Simulation summary

compound; symmetry; case; method; remark; result; expt.
Al2B2N3As; P-6m2, No. 187; -; rev-vdW-DF2; -; harmonic average of the effective mass of holes over crystal directions 0.160 mₑ; -
PdTe2 (palladium ditelluride); P-3m1, No. 164; -; r2SCAN+rVV10; -; lowest ω_opt(Γ) (< 0 if imaginary) 72.49 1/cm; -
AlGaPAs; Pmc21, No. 26; at 2 GPa; PBE+D3(BJ); doubtful: the k-points may have missed a band edge, or a crossing of bands; theoretical electronic band gap 1.19 eV; -
HfCl4 (hafnium tetrachloride); P2/c, No. 13; +6.75% shear strain between [010] and [001]; HSE06@PBE; -; theoretical minimum vertical band gap 5.399 eV; -
tetragonal CsAuI3; I4/mmm, No. 139; -2.4% biaxial strain in the (100) plane; PBE; -; theoretical minimum vertical band gap 0.733 eV; unstrained CsAuI3 (distorted perovskite, I4/mmm): optical gap = 1.31 eV (optical reflectivity)
SiSn; R-3m, No. 166; +1% biaxial strain in the (11-20) plane; GFN1-xTB (tight binding); -; "strain energy 1.782 meV/atom; mean in-plane stress σ∥ (positive = tensile) 1.012 GPa"; -
InGa2As3; P3m1, No. 156; +1.6% biaxial strain in the (10-10) plane; GFN1-xTB (tight binding); -; "strain energy 3.897 meV/atom; mean in-plane stress σ∥ (positive = tensile) 1.605 GPa"; -
W2Mo2S5Se3; Pm; -1.2% uniaxial strain along [100]; GFN1-xTB (tight binding); -; volume per atom 17.9 Å3/atom; -
2H β-gallium selenide; -; -; HSE06@PBE; -; theoretical electronic band gap 1.55 eV; band gap = 2.0 eV
MnFe2Co; Cmmm; +3% biaxial strain in the (100) plane; PBEsol; -; magnetization M 1.87 μB per atom; -
Ge2SbAuTe5; P3m1, No. 156; +2% biaxial strain in the (0001) plane; LDA; -; DOS within ~0.2 eV of EF 0.672 states/eV per atom; -
Cd2SnGeO6; R3, No. 146; -; SevenNet-l3i5+D3(BJ) (machine-learned potential); -; lowest ω_opt(Γ) (< 0 if imaginary) 68.82 1/cm; -